Calculated properties

ZnSi₈P (space group #164)
functional: r2SCAN
energy of formation: -0.05 eV per atom

VTeOF7 (space group Cm)
functional: r2SCAN+rVV10
energy of formation: -2.58 eV per atom

RaAg (space group Cmcm)
functional: r2SCAN
energy of formation: -0.20 eV per atom

Li₆GeSbS₂ (space group #139)
functional: vdW-DF3-opt2
energy of formation: -0.92 eV per atom

Pr₃Yb₃(BO₃)₅ (space group #186)
functional: HSE06
energy of formation: -3.04 eV per atom

Mo₂Os₂N (space group #194)
functional: vdW-DF-cx
energy of formation: -0.32 eV per atom

ScPdZn (space group #63)
functional: r2SCAN
energy of formation: -0.74 eV per atom

Cs2MgTiMo4O16 (space group P-1)
functional: r2SCAN
energy of formation: -2.43 eV per atom

CdHfN₂ (space group #166)
functional: r2SCAN
energy of formation: -0.95 eV per atom

Sr₃Ag₁₀S₂F₄ (space group #139)
functional: r2SCAN
energy of formation: -1.61 eV per atom

TiVW₂C₄ (space group #164)
functional: r2SCAN
energy of formation: -0.42 eV per atom

La₃MnON₄ (space group #140)
functional: r2SCAN+U
energy of formation: -1.60 eV per atom

AlTa₃O₆ (space group #182)
functional: r2SCAN
energy of formation: -2.68 eV per atom

Lu₄HfMo₃O₁₄ (space group #148)
functional: r2SCAN+U
energy of formation: -3.14 eV per atom

MgNi₃O₇ (space group #173)
functional: r2SCAN
energy of formation: -1.25 eV per atom

LaAsO (space group Cmcm)
functional: PBEsol
energy of formation: -2.34 eV per atom

PbP (space group I4mm)
functional: r2SCAN
energy of formation: 0.13 eV per atom

CaTiTa₃V₂Co₂Ru₄Sb₇ (space group #160)
functional: PBEsol
energy of formation: -0.41 eV per atom

CaZnSb₂ (space group #139)
functional: r2SCAN
energy of formation: -0.61 eV per atom

Ti₂MoSi (space group #40)
functional: r2SCAN
energy of formation: -0.49 eV per atom

NaLa₂BiSeS (space group #164)
functional: rev-vdW-DF2
energy of formation: -1.56 eV per atom

zinc-blende InSb (space group F-43m)
functional: r2SCAN+rVV10
energy of formation: -0.20 eV per atom
experimental value: formation enthalpy = -30.5 kJ/mol

LaIr3SiB (space group P-6m2)
functional: r2SCAN
energy of formation: -0.80 eV per atom

BaLaThCu3Bi4 (space group Cc)
functional: r2SCAN+rVV10
energy of formation: -0.65 eV per atom

C15 HfCo₂
functional: r2SCAN
energy of formation: -0.28 eV per atom
experimental value: formation enthalpy = -118 kJ/mol (by direct synthesis calorimetry)

Sr₃Y₃N₅ (space group #8)
functional: PBEsol
energy of formation: -1.20 eV per atom

LaNiN (space group #131)
functional: r2SCAN
energy of formation: -0.95 eV per atom

TaV₄C₅ (space group #87)
functional: r2SCAN
energy of formation: -0.53 eV per atom

Ga₄GeSb₂Se (space group #121)
functional: r2SCAN+rVV10
energy of formation: -0.24 eV per atom

CaScAsF2 (space group P63mc)
functional: r2SCAN
energy of formation: -2.95 eV per atom

Na₂Cu₃(SeO₃)₄ (space group #2)
functional: r2SCAN+U
energy of formation: -1.07 eV per atom

BaMg(TeO3)2 (space group Pnma)
functional: r2SCAN
energy of formation: -1.97 eV per atom